Compound & Space group & Case & Functional & Mean atomic volume [A^3/atom] & expt. \\
\hline
GeSi7C8 & Pm & - & PET-OMAD-S+D3(BJ) (machine-learned potential) & 10.4 & - \\
PbIn2P2 & Cmcm & - & PBEsol & 24.3 & - \\
WNb3S7Se & P3m1 & - & GFN1-xTB (tight binding) & 16.6 & - \\
PSe & P-3m1 & +0.75% uniaxial strain along [11-20] & LDA & 19.0 & - \\
Ge2InSbTe5 & P3m1 & +1.6% [1-100] uniaxial strain & rev-vdW-DF2 & 31.3 & - \\
GaB4N5 & R3m & (10-10)-plane biaxial strain: +1% & PBEsol & 7.0 & - \\
InSbNi2O6 & R3 & (0001)-plane biaxial strain: +2% & PBEsol & 11.1 & - \\
In3Sc2Y3N8 & Cm & - & PBEsol & 12.9 & - \\
Pb7SnS2Se6 & Pm & - & rev-vdW-DF2 & 28.5 & - \\
CSi11 & Cm & - & PBE & 18.5 & - \\
Al7As4Sb3 & R3m & (0001)-plane biaxial strain: -3% & MACE-MPA-0+D3(BJ) (machine-learned potential) & 24.2 & - \\
low-temperature 2H-MnBaO3 & - & -0.5% [0001] uniaxial strain & MACE-MPA-0 (machine-learned potential) & 14.6 & unstrained MnBaO3 (P63cm): volume 13.46 Å³/atom (diffraction) \\
ZnMg3O4 & R-3m & (0001)-plane biaxial strain: -1% & rigid-ion Morse (force field) & 9.3 & - \\
VSc2 & P-6m2 & - & PW91 & 20.1 & - \\
NbTaMgO6 & P-42_1m & -2.4% [001] uniaxial strain & PBEsol & 11.3 & - \\
MoW2N3 & Imm2 & (001)-plane biaxial strain: -1.2% & r2SCAN & 10.1 & - \\
wurtzite AlSb & P6_3mc & (0001)-plane biaxial strain: -0.5% & SevenNet-l3i5 (machine-learned potential) & 30.1 & unstrained AlSb (F-43m): volume 28.86 Å³/atom (diffraction) \\
PdLi & P-6m2 & (10-10)-plane biaxial strain: +3% & PBE & 14.7 & unstrained PdLi (P-6m2): volume 13.70 Å³/atom (diffraction) \\
HgNa2GeO4 & Pmm2 & pressure: 1.5 GPa & SevenNet-0+D3(BJ) (machine-learned potential) & 11.9 & - \\
AgK2Sb & Cmcm & - & PBE & 35.1 & AgK2Sb (C2221): volume 33.97 Å³/atom (diffraction) \\
Cu2NiPt & C2/m & pressure: 1.5 GPa & PET-OMat-S (machine-learned potential) & 12.5 & - \\
NbTiCN & R3m & - & PET-OMAD-S (machine-learned potential) & 10.2 & - \\
NaAu5 & P6/mmm & - & PET-OMat-S (machine-learned potential) & 21.1 & - \\
MnGe & P213 & - & PBEsol & 12.8 & - \\
Ti3HfO8 & Cm & (100)-plane biaxial strain: -1.5% & GFN1-xTB (tight binding) & 11.1 & - \\
Al4CoGd & Pmma & - & PBE+U & 17.3 & - \\
NbN & I4_1md & - & SevenNet-l3i5 (machine-learned potential) & 11.1 & NbN (Fm-3m): volume 10.50 Å³/atom (diffraction) \\
ZrCoNiSi2 & I-4m2 & - & PBEsol & 13.3 & - \\
PdCo2 & P-3m1 & (0001)-plane biaxial strain: +0.75% & MEAM (force field) & 12.6 & - \\
Al2GaScO6 & R3 & - & SevenNet-0 (machine-learned potential) & 9.7 & - \\
MgAuBi & P4/nmm & - & PET-OMat-S (machine-learned potential) & 24.7 & - \\
BaHfN2 & R3m & +2.4% biaxial strain in the (0001) plane & PBEsol & 20.0 & - \\